Computed values

When HfN (P6₃/mmc, no. 194) is calculated with MACE-MPA-0 (machine-learned potential) (remark: without LO-TO splitting), the top optical phonon is 578 cm-1.

When FeInAsS (P4/nmm, no. 129) is calculated with PBE, the volume is 19.9 Å³/atom.

We ran PBE on Co3PdSi4 (R3) and found that its energy of formation is -0.49 eV/atom.

We ran EAM (force field) on Mg3PdNi8 (P-4m2) (remark: without LO-TO splitting) and found that its top optical phonon is 329 cm-1.

When LaYNi2O6 (P4/mmm) is calculated with LDA, the density of states within about 0.2 eV of the Fermi level is 0.282 states/eV per atom.

We ran PET-OMat-S (machine-learned potential) on Na2TaNbO6 (R3) (remark: without LO-TO splitting) and found that its top optical phonon is 762 cm-1.

When MnCo₂ (P3̄m1, no. 164) (external pressure of 2.5 GPa) is calculated with PW91 (remark: without LO-TO splitting), the top optical phonon is 305 cm-1.

Experimentally, Cs (Im-3m) has a volume of 110.45 Å³/atom (5 K, diffraction). We ran MACE-MPA-0 (machine-learned potential) on hcp Cs (remark: doubtful: it relaxed to a cell whose proportions differ from the given one's by over 8%) and found that its volume is 140.4 Å³/atom.

We ran PBE on Mn3SnN (P-4m2) (remark: doubtful) and found that its energy of formation is -0.12 eV/atom.

We ran PBEsol on ordered CdSe₀.₅Te₀.₅ (R3̄m, no. 166) and found that its volume is 24.7 Å³/atom.

When Au (Fm-3m) is measured, the bulk modulus is 165 GPa. When Au (Im3̄m, no. 229) is calculated with PBE, the bulk modulus is 134 GPa.

We ran r2SCAN on a two-dimensional crystal of CuNi₂I₆ and found that its largest spin moment on one atom is 1.383 μB.